Calculated properties

Crystal, Case, Method, Computed band gap [eV], experimental value
B2 AlRu, biaxially strained by +2% in the (111) plane, DFT (PBE), 0.0, "unstrained AlRu (Pm-3m): band gap 0 eV (metallic, no gap)"